{"compound": "VNbS4", "system": "sheet, +1% equibiaxial in-plane strain", "method": "DFT-LDA", "magnetization M [μ_B/atom]": 0.0}
{"compound": "α-GeS", "space_group": "Pnma", "system": "at 2 GPa", "method": "DFT (PBEsol)", "computed minimum direct band gap [eV]": 0.933, "lab value": "GeS (Pnma) at ambient pressure: smallest direct gap 1.6 eV (single crystal, room-temperature absorption)"}
{"compound": "BaCaCu2O4", "space_group": "Amm2, #38", "system": "pressurized to 8 GPa", "method": "DFT (PBE)", "electronic density of states near the Fermi level (within about 0.2 eV) [states/eV per atom]": 0.189}
{"compound": "Al", "space_group": "Im-3m", "method": "WC", "remark": "doubtful", "average v_F [10⁵ m/s]": 16.12}
{"compound": "NaLiNb2O6", "space_group": "R32", "method": "MACE-MPA-0 (machine-learned potential)", "ΔE_f [eV atom⁻¹]": -2.6}
{"compound": "SnWO5", "space_group": "I4mm", "system": "at 4 GPa", "method": "DFT (PBEsol)", "lattice parameter a [Å]": 5.266, "lattice parameter c [Å]": 9.030, "theoretical density [g cm⁻³]": 5.074, "average nearest-neighbor distance [Å]": 1.839, "shortest Sn–neighbor distance in the first coordination shell [Å]": 1.959, "first-shell Sn bond distance (max.) [Å]": 1.975}
{"compound": "AlB7N8", "space_group": "Cmm2, #35", "method": "PET-OMat-S+D3(BJ) (machine-learned potential)", "cell volume per atom [Å^3/atom]": 9}
{"compound": "PbSb2O6-type calcium metaantimonate", "space_group": "P-31m, #162", "system": "+2.4% equibiaxial strain in (10-10)", "method": "DFT (PBEsol)", "CBM effective mass [m0]": 0.39}
{"compound": "ZrSiO4", "space_group": "P-421m", "method": "DFT (PBEsol)", "theoretical density [g cm⁻³]": 4.989, "average nearest-neighbor distance [Å]": 1.835, "lattice parameter a [Å]": 4.501, "lattice parameter c [Å]": 6.022, "mean distance d_avg of the 6 nearest atoms from the Zr site [Å]": 2.078, "lab value": "ZrSiO4 (zircon, I41/amd): density 4.6 g/cm³ (natural zircon sand grains)"}
{"compound": "W3MoS8", "system": "sheet, uniaxially strained in-plane by +1%, normal to a shortest lattice vector", "method": "DFT (PBEsol)", "electron affinity (EA) [eV]": 4.0}
{"compound": "rock-salt germanium carbide", "space_group": "Fm-3m, #225", "method": "r2SCAN meta-GGA", "computed band-gap energy [eV]": 0.0}
{"compound": "FeTaO4", "space_group": "F222", "method": "r2SCAN+rVV10", "computed band-gap energy [eV]": 2.0}
{"compound": "PtSTe", "space_group": "P-6m2", "method": "DFT (PBE)", "electronic density of states near the Fermi level (within about 0.2 eV) [states/eV per atom]": 0.560}
{"compound": "SbBPAs", "space_group": "R3m, #160", "system": "using the TlBPAs cell parameters", "method": "DFT (PBEsol)", "computed band-gap energy [eV]": 0.0}
{"compound": "MgGeO3", "space_group": "R32", "system": "-0.8% biaxial strain in the (11-20) plane", "method": "MACE-MPA-0 (machine-learned potential)", "strain energy [meV/atom]": 1.300, "average in-plane normal stress (+ tensile, − compressive) [GPa]": -2.646}
{"compound": "InGaPSb", "space_group": "Pmm2, #25", "system": "using the InGaAsSb cell parameters", "method": "DFT (PBEsol)", "computed band-gap energy [eV]": 0.0}